Computed values

orthorhombic GaAl2BP4 (Imm2) was studied in PET-OMat-S (machine-learned potential), where its formation enthalpy equals 0.0 eV per atom. trigonal Li2TiN2 (P-3m1) was studied in GGA-PBEsol, where its formation enthalpy equals -1.2 eV per atom. Mn6Fe3Co2Ni (Cm) (+1.5% biaxial strain in the (001) plane) was studied in r²SCAN, where its mean density of states in a window of roughly ±0.4 eV centred on E_F equals 1.303 states/eV per atom, its energy difference ΔE with respect to the unstrained lattice equals 7.377 meV per atom and its mean in-plane normal stress in the tension-positive convention equals 7.499 GPa. In experiments on Ti2N (P42/mnm), the volume is 12.37 Å³/atom (diffraction). Within GGA-PBEsol, ε-dititanium nitride (P4_2/mnm) is found to have a mean atomic volume of 12 Å³/atom.